First-principles data

monoclinic Pb2Sn2SSe3 (space group No. 6), pressurized to 2 GPa / DFT (LDA) / volume 24.5 Å³/atom
rhombohedral LiHV2O6 (space group No. 146) / DFT (PBEsol) / mean electron effective mass 2.16 m_e
rhombohedral PbCdSSe (space group No. 160) / SevenNet-0 (machine-learned potential) / shear modulus (Hill average) 16.81 GPa / Young's modulus (Hill average) 45.94 GPa / elastic constant C11 75.37 GPa / elastic constant C12 50.79 GPa / elastic constant C13 43.79 GPa / elastic constant C33 88.99 GPa
zincblende gallium antimonide (space group No. 216) / PBE+D3(BJ) / shear modulus (Hill average) 29.80 GPa / Young's modulus (Hill average) 74.28 GPa / elastic constant C11 76.75 GPa / elastic constant C12 34.80 GPa / elastic constant C44 37.71 GPa / Poisson's ratio (Hill average) 0.246; vs measured: shear modulus = 34 GPa (polycrystal, 298 K), Young's modulus = 76 GPa (cubic, 298 K), C11 = 88.5 GPa (cubic, 298 K), C12 = 40 GPa, C44 = 43.2 GPa (cubic), Poisson's ratio = 0.248 (isotropic average of measured elastic constants)
In4Sb3As (space group P-43m), on the lattice of In4Sb3P / DFT (PBE) / mean distance to the nearest neighbour 2.752 Å / mean distance from the As site to its 4 nearest neighbours 2.704 Å
orthorhombic RbCs3F4 (space group No. 65), under uniaxial strain of +0.75% in the [100] direction / PET-MAD-S 1.6 (machine-learned potential) / volume 26.1 Å³/atom
orthorhombic Co7Ru (space group No. 38) / DFT (PBE) / formation energy 0.07 eV/atom
rhombohedral Hg2SeTe (space group No. 160), (10-10) biaxial strain, ε = +3% / DFT (PBEsol) / lattice constant c 22.56 Å / density 7.771 g/cm³ / mean distance to the nearest neighbour 2.716 Å / shortest distance from Se to its first shell of neighbours 2.674 Å / longest distance from Se to its first shell of neighbours 2.739 Å / strain normal to the (10-10) plane -3.246 %
Mo2S3Se, 2D slab / DFT (PBEsol) (remark: doubtful) / electron affinity 3.84 eV
tetragonal Al2IrTa (space group No. 119), under uniaxial strain of -1.2% in the [110] direction / DFT (PBEsol) / mean transverse strain 0.324 %
rhombohedral Nb3HfN4 (space group No. 166), pressurized to 4 GPa / DFT (PBEsol) / lattice constant a 3.103 Å / lattice constant c 30.43 Å / density 10.08 g/cm³ / mean distance to the nearest neighbour 2.190 Å / shortest distance from N to its first shell of neighbours 2.174 Å / longest distance from N to its first shell of neighbours 2.209 Å
rhombohedral Sn3GeSi6 (space group No. 160) / hybrid DFT (HSE06) / calculated smallest direct gap 0.305 eV